Calculated properties

PtCo2Ni (P4/mmm) was studied in DFT-PBEsol, where its net magnetization equals 1.21 μB per atom.

Within DFT (LDA), Cr3FeSi4 (R3) is found to have a net magnetization of 0.35 μB per atom.

MnCoPd3Ni3 (P-4m2, #115) (+2% strain applied along the [001] axis) was studied in DFT-PBEsol, where its net magnetization equals 1.07 μB per atom.

LiTlMn4O10 (Pm, #6) was studied in PBE+U, where its net magnetization equals 0.75 μB per atom.

Within WC, C14 Laves phase TiFe2 (P63/mmc) is found to have a net magnetization of 0.37 μB per atom.

Eu8CoAl3 (P63mc, #186) was studied in PBE+U, where its net magnetization equals 4.88 μB per atom.

hexagonal FeTe (P63/mmc) was studied in DFT-PBEsol, where its net magnetization equals 0.75 μB per atom.

VS2 (Pnnm) was studied in DFT (r2SCAN), where its net magnetization equals 0.34 μB per atom.

Within DFT-PBEsol, MnFePt2Ni4 (C2/m, #12) (+0.75% strain applied along the [001] axis) is found to have a net magnetization of 1.21 μB per atom.

Within DFT-PBEsol, NdAuPb (P63mc, #186) is found to have a net magnetization of 1.10 μB per atom.

Within DFT-PBE, AgCo2Sn (Pmm2, #25) is found to have a net magnetization of 0.56 μB per atom.

Within DFT-PBEsol, CrMnP2 (Pnnm, #58) is found to have a net magnetization of 0.13 μB per atom.

CrAuO2 (R-3m, #166) (at 10 GPa) was studied in DFT-PBEsol, where its net magnetization equals 0.75 μB per atom.

Fe3Sn (P63/mmc, #194) (spin-polarized, FM) was studied in RPBE, where its net magnetization equals 1.72 μB per atom. In experiments on Fe3Sn (P63/mmc), the saturation moment per atom is 1.7 μB (single crystal, 2 K, SQUID magnetometry).

Within DFT-PBEsol, MoGa4 (Immm, #71) (using the CrGa4 cell parameters) is found to have a net magnetization of 0.10 μB per atom.

Fe3Co3Ga2C (P4mm) (at 1.5 GPa) was studied in DFT-PBEsol, where its net magnetization equals 0.80 μB per atom.

MnSe (Pmc21, #26) (-2% strain applied along the [100] axis) was studied in DFT (LDA), where its net magnetization equals 0.00 μB per atom.

Within DFT-PBEsol, MnFeB2 (Pmc21, #26) is found to have a net magnetization of 0.77 μB per atom. Experiment gives MnFeB2 (alloy, Pnma) a saturation moment per atom of 0.6816 μB (magnetometry).

Within PW91+U, SrMn2ZrO6 (P4/mmm, #123) (at 12 GPa) is found to have a net magnetization of 0.77 μB per atom.

Within DFT-PBE, CoNiAl (Cm, #8) (under biaxial strain of +1% in the (001) plane) is found to have a net magnetization of 0.25 μB per atom.

Within DFT (r2SCAN), α-Co (under biaxial strain of -3% in the (0001) plane) is found to have a net magnetization of 1.78 μB per atom. In the lab, unstrained Co (P63/mmc) shows a saturation moment per atom of 1.8 μB (saturation magnetization).

Within DFT-PBEsol, FeCo2Ni (P4/mmm, #123) (under biaxial strain of +3.6% in the (001) plane) is found to have a net magnetization of 1.58 μB per atom.

Within PBE+U, Mg2CdV2O8 (P21/c, #14) is found to have a net magnetization of 0.00 μB per atom.

Within hybrid DFT (HSE06), a 2D slab of CrBi2S2Te2 is found to have a net magnetization of 0.57 μB per atom.